Fe-Pt-Pd compound Fe₃PtPd₂ in Cmmm, no. 65
functional: LDA
total magnetic moment per atom: 1.58 μB per atom

AlGaCu₂SeS₃ in P1, no. 1
functional: PET-OMAD-S+D3(BJ) (machine-learned potential)
lowest optical phonon frequency at Γ (imaginary shown as negative): 62.48 1/cm

Ge₂Si in I4₁/amd, no. 141, under biaxial strain of +2% in the (110) plane
functional: r2SCAN
volume per atom: 22.3 Å^3/atom

Ag-In-Sn compound AgIn₂Sn in P4mm, no. 99
functional: HSE06
remark: doubtful
Fermi velocity averaged over the Fermi surface: 10.19 10⁵ m/s

TaWCN in P-6m2
functional: optB88-vdW
volume per atom: 10.8 Å^3/atom

lutetium aluminum bromide (LuAlBr₆) in C2, no. 5
functional: optB88-vdW
CBM effective mass: 0.60 mₑ

CsBaBi in P4/nmm
functional: HSE06
calculated band gap: 1.05 eV

Ca2STe in P4/mmm
functional: r2SCAN
lowest optical phonon frequency at Γ (imaginary shown as negative): 68.76 1/cm

zinc cadmium telluride (ZnCd₃Te₄) in P-43m, no. 215
functional: r2SCAN
direction-averaged lattice contribution to the thermal conductivity at 300 K: 5.214 W/m·K
isotropic average of the lattice thermal conductivity tensor at 300 K in the absence of isotopic disorder: 5.301 W/m·K

GaSbAs₂ in R-3m, no. 166
functional: r2SCAN
volume per atom: 21.6 Å^3/atom

LaNbO4 in I41/a
functional: PBEsol
remark: without LO-TO splitting
highest Γ-point phonon frequency: 792 1/cm
experimental value: LaNbO4 (C2/c): highest zone-centre phonon 803 cm⁻¹ (at room temperature, by Raman spectroscopy, on a polycrystal)

Ir2SnPb3 in Pn-3m, +4.5% shear strain between [001] and [110]
functional: GAM
remark: doubtful: the k-mesh, or the interpolation on it, may be too coarse; without LO-TO splitting
highest Γ-point phonon frequency: 121 1/cm

Ga₅InSe₅S in Cm, no. 8, under an applied pressure of 3 GPa
functional: r2SCAN+D3(BJ)
lattice parameter a: 15.51 Å
b: 3.714 Å
c: 11.52 Å
ρ: 5.369 g cm⁻³
average nearest-neighbor distance: 2.406 Å
distance from selenium to the closest atom in its first coordination shell: 2.423 Å

aluminum gallium nitride (Al₂Ga₃N₅) in Imm2, no. 44
functional: HSE06
calculated band gap: 3.90 eV
experimental value: Al0.4Ga0.6N (alloy, wurtzite, P63mc): band gap 4.22 eV (film, 295 K, optical transmission)

CdHg2ZnTe4 in P-4m2
functional: GAM
bulk modulus B0: 29 GPa

Nb-Co-Cu compound NbCo₂Cu in Fm-3m, no. 225, under biaxial strain of -0.75% in the (001) plane
functional: LDA
volume per atom: 11.7 Å^3/atom